1. Sr₂HfZrS₂O₄ (No. 87): AM05 enthalpy of formation -2.81 eV/atom
2. La₂TiNiS₆ (No. 225): PBEsol enthalpy of formation -1.40 eV/atom
3. Cs₄SnS₄ (No. 215): PBE enthalpy of formation -1.00 eV/atom
4. TaSnS₂Te₂ (No. 44): SevenNet-l3i5 (machine-learned potential) (remark: doubtful: it relaxed to a cell whose proportions differ from the given one's by over 8%) enthalpy of formation -0.51 eV/atom
5. InBSb₂ (No. 160): PBE enthalpy of formation 0.43 eV/atom
6. Hf₃Al₃C₅ (No. 194): r²SCAN+SOC enthalpy of formation -0.76 eV/atom
7. IrNiSi₂ (No. 31): RPBE (remark: doubtful: it includes the strain energy of another functional's geometry) enthalpy of formation -0.58 eV/atom
8. MoWO₅ (No. 107): PW91 enthalpy of formation -1.99 eV/atom
9. Ba2ZrTiS6 (Pmm2): PBE enthalpy of formation -1.70 eV/atom
10. SnGe₂Te₃ (No. 8): r²SCAN (remark: doubtful: it includes the strain energy of another functional's geometry) enthalpy of formation -0.09 eV/atom
11. ordered SnS₁.₂₅Se₀.₇₅ (No. 156): r²SCAN (remark: doubtful: it includes the strain energy of another functional's geometry) enthalpy of formation -0.45 eV/atom
12. Ga2PAs (Pm): revPBE (remark: doubtful: it includes the strain energy of another functional's geometry) enthalpy of formation -0.36 eV/atom
13. Al₄AsN₃ (No. 8): WC (remark: doubtful: it includes the strain energy of another functional's geometry) enthalpy of formation -0.87 eV/atom
14. HfSiO4 (F-43m): PBE enthalpy of formation -3.09 eV/atom; vs experimental value: HfSiO4 (I41/amd): formation enthalpy -2050 kJ/mol (powder, 298 K, drop solution calorimetry)
15. WSnS₃Te (No. 11): vdW-DF-C09 enthalpy of formation -0.49 eV/atom
16. SnTiO₃ (No. 74): r²SCAN enthalpy of formation -2.41 eV/atom
17. FeNi₃B₄ (No. 6): optB88-vdW (remark: doubtful: it includes the strain energy of another functional's geometry) enthalpy of formation -0.24 eV/atom
18. cesium aluminum hydride (CsAlH₄) (No. 36): PET-MAD-S 1.6 (machine-learned potential) enthalpy of formation -0.21 eV/atom; vs experimental value: CsAlH4 (phase not stated): formation enthalpy -165 kJ/mol (298 K)
19. PbSiGe₂ (No. 115): PBE (remark: doubtful: it includes the strain energy of another functional's geometry) enthalpy of formation 0.23 eV/atom
20. dicobalt silicide (Co₂Si) (No. 62): PBE (remark: doubtful: it includes the strain energy of another functional's geometry) enthalpy of formation -0.36 eV/atom; vs experimental value: formation enthalpy -27.6 kcal/mol, or -0.399 eV/atom (298 K, listed as formation energy)
21. HfTaGeO₆ (No. 44): PBEsol enthalpy of formation -2.54 eV/atom
22. Co₂Cu₃ (No. 166): PBEsol (remark: doubtful: it includes the strain energy of another functional's geometry) enthalpy of formation 0.14 eV/atom
23. GeZrN₂ (No. 187): PW91 enthalpy of formation -0.57 eV/atom
24. RuCo₂Ni (No. 123): SCAN (remark: doubtful: it includes the strain energy of another functional's geometry) enthalpy of formation 0.09 eV/atom
25. Bi5SbSe6 (P3m1): PBE+D3(BJ) enthalpy of formation -0.30 eV/atom
26. Cu2AgSn (Fm-3m): r²SCAN (remark: doubtful) enthalpy of formation 0.09 eV/atom
27. Na₂OsSe₄ (No. 189): SevenNet-l3i5 (machine-learned potential) enthalpy of formation -0.39 eV/atom
28. SiTi (No. 119): LDA (remark: doubtful: it includes the strain energy of another functional's geometry) enthalpy of formation -0.36 eV/atom; vs experimental value: SiTi (orthorhombic, Pnma): formation enthalpy -39.2 kcal/mol
29. CoPt₅GeSi₅ (No. 6): r²SCAN enthalpy of formation -0.52 eV/atom
30. molybdenum phosphide (MoP) (No. 187): PBEsol enthalpy of formation -0.77 eV/atom
31. TaWRe (No. 38): r²SCAN enthalpy of formation -0.19 eV/atom
32. MgZn7S8 (P3m1): PBE enthalpy of formation -0.88 eV/atom